Q: What does OFR2 give for trigonal HfTaSnTe₆ in P3m1, no. 156?
A: The density of states within about 0.2 eV of the Fermi level is 0.466 states/eV per atom.

Q: What does r2SCAN give for hexagonal Sc₅Ge₃ in P6₃/mcm, no. 193 ((0001) plane strained biaxially by +3%)?
A: The strain normal to the (0001) plane is -1.289 %.

Task: estimate the r2SCAN result for rhombohedral TaWMoN₃ in R3, no. 146 (uniaxial [0001] strain of +1.5%, laterally clamped).
Answer: density of states within about 0.4 eV of the Fermi level 0.420 states/eV per atom, energy relative to the unstrained cell 5.407 meV/atom and uniaxial stress, positive in tension 11.38 GPa

Task: estimate the LDA result for monoclinic C₁₂H₈AuN₅O₃ in C2, no. 5 ((001) plane strained biaxially by -1.5%).
Answer: calculated band gap 1.01 eV

Task: estimate the HSE06 result for rhombohedral Ga₄Al₃SbAs₆ in R3m, no. 160 (sheared by +2.25% between the [112̄0] and [0001] axes).
Answer: calculated band gap 0.75 eV

Q: What does r2SCAN give for HfTiCo2B6 in C2/m?
A: The lattice constant a is 17.60 Å, the lattice constant b is 3.218 Å, the lattice constant c is 6.103 Å, the density is 7.864 g/cm³, the mean distance to the nearest neighbour is 1.931 Å and the β of the conventional cell is 90.01 °.

Task: estimate the PBEsol result for trigonal BaMnOsO₆ in P312, no. 149 ((0001) plane strained biaxially by -1.5%) (remark: doubtful).
Answer: energy relative to the unstrained cell 5.500 meV/atom and mean in-plane stress, positive in tension -3.985 GPa

Task: estimate the BEEF-vdW result for NpPt2Ge2 in I4/mmm (remark: not the ground state; doubtful: the run may have ended in a false, metastable or unconverged electronic or spin state).
Answer: energy of formation -0.52 eV per atom

Q: What does MS-PBEl give for cubic Na₂RbAsF₆ in Fm3̄m, no. 225?
A: The calculated smallest direct gap is 3.627 eV.

Task: estimate the PBEsol result for tetragonal FeMnPt₄Ni₄ in P4mm, no. 99 (remark: not the ground state).
Answer: volume 12.6 Å³ per atom

Task: estimate the PBEsol result for orthorhombic Mo₂InGaO₈ in Imm2, no. 44 (sheared by +3% between the [001] and [010] axes).
Answer: net moment 0.15 μB per atom

Task: estimate the r2SCAN result for cubic Sc₂IrCu in Fm3̄m, no. 225.
Answer: volume 16.7 Å³ per atom

Task: estimate the r2SCAN+D3(BJ) result for C6H4INO in P21.
Answer: energy of formation 0.05 eV per atom

Task: estimate the PBEsol result for monoclinic Ti₃Ga₇ in C2/m, no. 12.
Answer: volume 15.2 Å³ per atom

Task: estimate the LDA result for rock-salt CdS in Fm-3m (+3.6% biaxial strain in the (111) plane, other dimensions held).
Answer: energy relative to the unstrained cell 29.41 meV/atom and mean in-plane stress, positive in tension 6.251 GPa

Task: estimate the r2SCAN result for Mn3Ge in I4/mmm.
Answer: volume 12.9 Å³ per atom

Task: estimate the r2SCAN result for orthorhombic Mn₅In in Cmmm, no. 65 (remark: doubtful: it relaxed to a cell whose proportions differ from the given one's by over 8%).
Answer: volume 16.1 Å³ per atom

Task: estimate the PBEsol result for Cd4Zn4Se7Te in Pmm2 (+1.5% shear strain between [001] and [100]).
Answer: calculated smallest direct gap 0.561 eV

Q: What does PBEsol+DMFT give for orthorhombic MnPd₂ in Pnma, no. 62?
A: The calculated band gap is 0.00 eV.

Task: estimate the GFN1-xTB (tight binding) result for Nb in Im-3m (-2% uniaxial strain along [001]).
Answer: energy relative to the unstrained cell 1.653 meV/atom and uniaxial stress, positive in tension -1.719 GPa

Q: What does HSE06 give for tetragonal EuAgTeF in P4/nmm, no. 129 (at the lattice parameters of EuAgSeF)?
A: The calculated band gap is 1.95 eV.

Q: What does r2SCAN give for B19 WIr in Pmma?
A: The lattice constant a is 4.452 Å, the lattice constant b is 2.769 Å, the lattice constant c is 4.826 Å, the density is 20.99 g/cm³, the mean distance to the nearest neighbour is 2.720 Å and the shortest distance from Ir to its first shell of neighbours is 2.720 Å.
Experiment gives it a = 4.452, b = 2.76, c = 4.811 Å (on the paper's own axes).

Task: estimate the HSE06 result for monoclinic NaGaCr₂O₈ in C2/m, no. 12.
Answer: lattice constant a 8.575 Å, lattice constant b 5.447 Å, lattice constant c 6.951 Å, density 3.321 g/cm³, mean distance to the nearest neighbour 1.719 Å and β of the conventional cell 89.90 °

Task: estimate the r2SCAN result for monoclinic PbHgTe₂ in C2/m, no. 12 ((010) plane strained biaxially by -0.8%).
Answer: density of states within about 0.4 eV of the Fermi level 0.304 states/eV per atom, energy relative to the unstrained cell 0.776 meV/atom and mean in-plane stress, positive in tension -0.445 GPa